DFT results

Q: What does DD-PBE0 give for C₆H₁₀INPbS₂ (No. 2)?
A: The calculated band gap is 4.60 eV.

Q: What does r2SCAN give for V₂PdCu (No. 123)?
A: The a is 3.631 Å, the cell length c is 3.971 Å, the mass density is 8.622 g/cm3, the mean distance to the closest neighbouring atom is 2.567 Å, the shortest V–X distance (X in the first shell) is 2.567 Å and the maximum first-shell bond length around vanadium is 2.690 Å.

Task: estimate the PBEsol result for W₂Co₃Ni₃ (No. 155).
Answer: E_form -0.05 eV per atom

Q: What does HSE06 give for CZGeS (Cu₂ZnGeS₄) (No. 40) (-3% biaxial strain in the (001) plane, other dimensions held)?
A: The optical absorption threshold at 10 per micron is 3.008 eV, the 589 nm reflectivity is 21.59 %, the n at 589 nm is 2.735, the imaginary part of the refractive index at 589 nm is 0.049, the n at 193 nm is 2.716 and the imaginary part of the refractive index at 193 nm is 1.312.
Experiment gives unstrained Cu2ZnGeS4 (I-4) a refractive index of 2.65 (at 886 nm, variable-angle spectroscopic ellipsometry).

Task: estimate the PBEsol result for Mg₃La₄Ge (No. 123).
Answer: calculated band gap 0.00 eV

Task: estimate the LDA result for SrPd₂AsP₃ (No. 44) (+0.8% biaxial strain in the (010) plane).
Answer: calculated band gap 0.00 eV

Task: estimate the MACE-MPA-0 (machine-learned potential) result for Rb2IrBr5 (P4/mmm).
Answer: minimum optical phonon frequency ω_min at the Γ point (imaginary modes negative) -40.02 cm⁻¹

Q: What does GW (G₀W₀@PBE) give for perovskite KMgF3 (Pm-3m)?
A: The calculated direct band gap is 11.70 eV.

Task: estimate the HSE06+D3 result for HfZrSn₂S₈ (No. 10) (+4.5% shear strain between [100] and [010]).
Answer: calculated direct band gap 1.691 eV, E_strain 5.984 meV/atom and τ 1.820 GPa

Task: estimate the r2SCAN result for TaV5Rh2 (P-4m2) (-2% biaxial strain in the (001) plane).
Answer: mean atomic volume 13.7 Å3/atom

Q: What does optB86b-vdW give for O (P41212)?
A: The mean atomic volume is 17.6 Å3/atom.

Task: estimate the r2SCAN result for Ba2Sr2SiGe (P-4m2).
Answer: a 5.551 Å, cell length c 7.849 Å, mass density 3.780 g/cm3 and mean distance to the closest neighbouring atom 3.393 Å

Task: estimate the LAK result for TlIBr6 (P-1).
Answer: calculated band gap 2.02 eV

Q: What does MACE-MPA-0 (machine-learned potential) give for Y2PdGe (P21/m)?
A: The minimum optical phonon frequency ω_min at the Γ point (imaginary modes negative) is 66.08 cm⁻¹.

Q: What does HSE06 give for SiMnSe₄ (No. 12) (+1% biaxial strain in the (100) plane)?
A: The density of electronic states g(E) within roughly 0.2 eV on either side of the Fermi level is 0.112 states/eV per atom, the spin polarization near E_F is 61.98 % and the largest on-site spin moment is 3.754 μB.

Task: estimate the LDA result for C6H2F4 (P21/c).
Answer: mean atomic volume 10.0 Å3/atom
When it is measured, the volume is 11.81 Å³/atom (173 K, diffraction).